{"formula": "La2S2Se", "sg": "R-3m", "xc": "PET-OMat-S+D3(BJ) (machine-learned potential)", "volume [Å³/atom]": 30}
{"formula": "PuGa₂", "sg": "P6/mmm, #191", "case": "+0.75% biaxial strain in the (11-20) plane", "xc": "r2SCAN", "volume [Å³/atom]": 20}
{"formula": "BaHgSi", "sg": "P63/mmc", "xc": "LDA", "volume [Å³/atom]": 27}
{"formula": "AgCd₂AlTe₄", "sg": "I4̄2m, #121", "xc": "PBE0", "volume [Å³/atom]": 33}
{"formula": "ScAl₂Ga₂N₅", "sg": "Imm2, #44", "xc": "r2SCAN", "volume [Å³/atom]": 12}
{"formula": "A15 Nb₃Pt", "sg": "Pm3̄n, #223", "case": "-2% biaxial strain in the (110) plane", "xc": "r2SCAN+SOC", "volume [Å³/atom]": 17, "lab value": "unstrained Nb3Pt (Pm-3n): volume = 17.16 Å³/atom (diffraction)"}
{"formula": "Zn₂PN₃", "sg": "Cmc2₁, #36", "case": "+1.2% uniaxial strain along [100]", "xc": "PBEsol", "volume [Å³/atom]": 10}
{"formula": "Mo₃Rh", "sg": "Pm3̄n, #223", "xc": "PBEsol", "volume [Å³/atom]": 15}
{"formula": "CaIn₂Sb", "sg": "P4/mmm, #123", "case": "at 4.5 GPa", "xc": "HSE06", "volume [Å³/atom]": 25}
{"formula": "InZrN₂", "sg": "P4/mmm, #123", "xc": "PBEsol", "volume [Å³/atom]": 12}
{"formula": "CsRb2CoO4", "sg": "I-4m2", "xc": "PBEsol", "volume [Å³/atom]": 20}
{"formula": "YbMn₂Ge₂", "sg": "I4/mmm, #139", "xc": "r2SCAN", "remark": "not the ground state", "volume [Å³/atom]": 19, "lab value": "volume = 17.89 Å³/atom (diffraction)"}
{"formula": "Y₃Ge₇", "sg": "Cmmm, #65", "xc": "PET-OMat-S (machine-learned potential)", "volume [Å³/atom]": 21}
{"formula": "TiW₅", "sg": "C2/m, #12", "xc": "r2SCAN", "volume [Å³/atom]": 16}
{"formula": "Cu₂SO₃", "sg": "P2₁/c, #14", "xc": "r2SCAN", "volume [Å³/atom]": 11}
{"formula": "Cr₃NiP₄", "sg": "Cc, #9", "xc": "PBEsol", "volume [Å³/atom]": 12}
{"formula": "BeCdHgSe₃", "sg": "P3m1, #156", "case": "+0.5% biaxial strain in the (0001) plane", "xc": "PET-OMat-S (machine-learned potential)", "volume [Å³/atom]": 26}
{"formula": "Cd₃Zn₃Se₅Te", "sg": "P3m1, #156", "case": "+0.8% biaxial strain in the (0001) plane", "xc": "PET-MAD-S 1.6 (machine-learned potential)", "volume [Å³/atom]": 27}
{"formula": "CdAsI", "sg": "P2₁/m, #11", "xc": "r2SCAN+D3(BJ)", "volume [Å³/atom]": 34}
{"formula": "Al7P2As3N2", "sg": "R3m", "xc": "PBEsol", "volume [Å³/atom]": 18}
{"formula": "MoNi₅Al₄", "sg": "P4/mmm, #123", "case": "+0.5% biaxial strain in the (001) plane", "xc": "PBEsol", "volume [Å³/atom]": 12}
{"formula": "Sr2OsZnO6", "sg": "C2/m", "xc": "r2SCAN", "volume [Å³/atom]": 12}
{"formula": "IrCo4", "sg": "C2/m", "case": "-1.6% uniaxial strain along [100]", "xc": "PBEsol", "volume [Å³/atom]": 11}
{"formula": "Mg₃Cd₂HgSe₆", "sg": "P3m1, #156", "xc": "HSE06", "volume [Å³/atom]": 28}
{"formula": "Hf₄NbC₅", "sg": "I4/m, #87", "xc": "SevenNet-l3i5 (machine-learned potential)", "volume [Å³/atom]": 12}
{"formula": "CTe2", "sg": "P42/mnm", "case": "at 1.5 GPa", "xc": "HSE06+D3", "volume [Å³/atom]": 32}
{"formula": "YO₃", "sg": "Cmcm, #63", "xc": "SG4", "volume [Å³/atom]": 11}
{"formula": "Ba₂Au₄InSi₃", "sg": "P4̄m2, #115", "xc": "r2SCAN", "volume [Å³/atom]": 22}
{"formula": "Pd6Te", "sg": "R-3m", "xc": "r2SCAN", "volume [Å³/atom]": 16}
{"formula": "AmCl3", "sg": "P63/m", "xc": "HSE06", "volume [Å³/atom]": 25, "lab value": "volume = 24.86 Å³/atom (diffraction)"}
{"formula": "Ti₂NbN₃", "sg": "Immm, #71", "case": "-1% biaxial strain in the (010) plane", "xc": "optB88-vdW", "volume [Å³/atom]": 10}
{"formula": "Y₃RuSn₃Ge₂", "sg": "P6̄2m, #189", "case": "+1.5% uniaxial strain along [1-100]", "xc": "r2SCAN", "volume [Å³/atom]": 22}